First-principles data

Within DFT (PBE), MgZnSSe (P3m1) is found to have a hole effective mass m_h* harmonically averaged over directions of 0.444 m_0. Within LDA+U, lithium aluminum oxide (LiAlO2) (P3m1, no. 156) is found to have a computed minimum direct band gap of 2.126 eV. Within DFT (PBE), WVO4 (P21/c, no. 14) (opposite spins on successive (001) layers) is found to have a volume per atom of 11 A^3/atom. Within DFT (PBEsol), Ca2HfMnBi4 (P-4m2, no. 115) ((001)-plane biaxial strain: +0.75%) is found to have an electronic DOS in a window of about ±0.2 eV centered on the Fermi energy of 0.519 states/eV per atom, an electron spin polarization in an energy window around E_F of -56.17 %, a largest on-site spin moment of 3.416 μ_B, a strain energy of 0.867 meV per atom and an average of the two in-plane principal stresses (tension taken as positive) of 0.661 GPa. TaW2HfSe8 (P-6m2, no. 187) was studied in DFT-LDA, where its electronic DOS in a window of about ±0.4 eV centered on the Fermi energy equals 0.310 states/eV per atom. Within GFN1-xTB (tight binding), In4P2AsSb (R3m, no. 160) is found to have a volume per atom of 29 A^3/atom. ZrTaCSi (R3m, no. 160) was studied in r2SCAN+rVV10, where its electronic DOS in a window of about ±0.2 eV centered on the Fermi energy equals 0.601 states/eV per atom and its ⟨v_F⟩ equals 4.335 10⁵ m/s. cubic BTO (Pm-3m, no. 221) was studied in r2SCAN meta-GGA, where its density equals 6.077 g cm⁻³, its average nearest-neighbor distance equals 2.163 Å, its unit cell dimension a equals 3.994 Å and its min. NN distance for Ti equals 1.997 Å. In experiments on it, the density is 6.017 g/cm³ (cubic, above 393 K) and a = 4.01 Å (cubic, above 120 C). Within PET-OMat-S+D3(BJ) (machine-learned potential), Sr3NCl3 (Pm-3m, no. 221) (remark: without LO-TO splitting) is found to have a top zone-centre optical mode of 243 cm⁻¹. GeSi5 (P3m1, no. 156) was studied in DFT (PBE), where its volume per atom equals 21 A^3/atom. HfZrW2Cr2 (Imm2, no. 44) was studied in SevenNet-0 (machine-learned potential), where its shear modulus (VRH average) equals 42.37 GPa and its E_VRH equals 118.6 GPa. Within DFT (PBE), Na2PtC2 (P-3m1) is found to have a unit cell dimension a of 4.564 Å, a lattice constant c of 5.209 Å, a density of 4.685 g cm⁻³ and an average nearest-neighbor distance of 1.981 Å. Experiment gives it a = 4.503, c = 5.205 Å (powder).